First-principles data

| crystal | space group | case | measured | theory | remark | result |
|---|---|---|---|---|---|---|
| tungsten sulfoselenide | P3m1 | molybdenum dopant on a tungsten site (next to 6 S), site fraction 1/12 | WSeS (R3m): optical gap 1.77 eV (film, 1 layer, 295 K, micro-photoluminescence peak) | rev-vdW-DF2 | - | theoretical largest gap near EF 0.689 eV; theoretical HOMO-LUMO energy gap ΔEHL 0.689 eV |
| PdSeO3 | P21/m | sheet, 2 layers | - | optB88-vdW | doubtful | effective mass of electrons 2.39 m_0 |
| ordered Sn0.5Ge0.5O2 | P-421m | neutral tin vacancy, simulation box of 24 atoms | - | GGA-PBEsol | - | net spin magnetisation per cell 3.969 μB; maximum local spin moment 0.366 μB |
| Nb2W2S5Se3 | Pm | - | - | GGA-PBE | doubtful: it includes the strain energy of another functional's geometry | formation enthalpy -0.83 eV atom⁻¹ |
| fluorite-type cobalt disilicide | Fm-3m | (111) surface, 15.5-Å-thick slab | - | GGA-PBEsol | doubtful: it includes the strain energy of another functional's geometry | surface energy σ 1.67 J/m² |
| FePdNi2 | I4/mmm | - | - | GGA-PBEsol | - | wavenumber of the lowest-lying optical phonon at the Brillouin zone centre (negative if imaginary) 166.1 1/cm |
| chalcopyrite CuGaSe2 | I-42d | (110) surface, 4.0 Å film | CuGaSe2 (I-42d): electron affinity 4 eV | GGA-PBE | - | CBM depth below vacuum 3.76 eV |
| AgGaO2 | P3m1 | - | - | SevenNet-0 (machine-learned potential) | - | Voigt–Reuss–Hill shear modulus 14.46 GPa; aggregate Young's modulus Y (VRH) 41.24 GPa; c11 110.3 GPa; c12 77.57 GPa; c13 73.72 GPa; c33 188.8 GPa |
| InGa5Se6 | Cm | nanosheet, 2 monolayers | - | r²SCAN+D3(BJ) | - | nearest-neighbor distance averaged over all atoms 2.463 Å; z_max − z_min of the atomic positions 12.98 Å; mean spacing of neighbouring layers 8.131 Å |
| trititanium aluminide | P63/mmc | hafnium dopant on a titanium site, doped at 1 in 18, biaxially strained by -2.25% in the (0001) plane | - | GGA-PBEsol | - | a-axis length 5.555 Å; cell parameter along the c axis 4.695 Å; mean dopant-site bond length (CN = 12) 2.845 Å; change in cell volume per atom 0.743 % |
| WC-type tantalum carbide | - | - | TaC (Fm-3m): volume 11.04 Å³/atom (diffraction) | AM05 | - | atomic volume 11.3 Å³ per atom |
| Zn2GeSiN4 | Pc | - | - | PET-OMAD-S (machine-learned potential) | - | Voigt–Reuss–Hill shear modulus 102.9 GPa; aggregate Young's modulus Y (VRH) 260.9 GPa |
| PdPt | - | (101) film, about 11 Å thick ({111} on the underlying cubic axes) | - | RPBE | - | theoretical bandgap 0.00 eV |
| Mn3IrN | Pm-3m | - | - | GGA-PBE | doubtful | density of states N(E) averaged over approximately EF ± 0.4 eV 1.348 states/eV per atom |
| ordered In0.8Ga0.2As | Imm2 | (100) surface, 8.6-Å-thick slab | - | SCAN | - | VBM depth below vacuum 5.11 eV |
| YFe2Si2 | I4/mmm | antimony dopant on a silicon site, site fraction 1/10 | - | GGA-PBEsol | doubtful | density of states N(E) averaged over approximately EF ± 0.4 eV 0.821 states/eV per atom |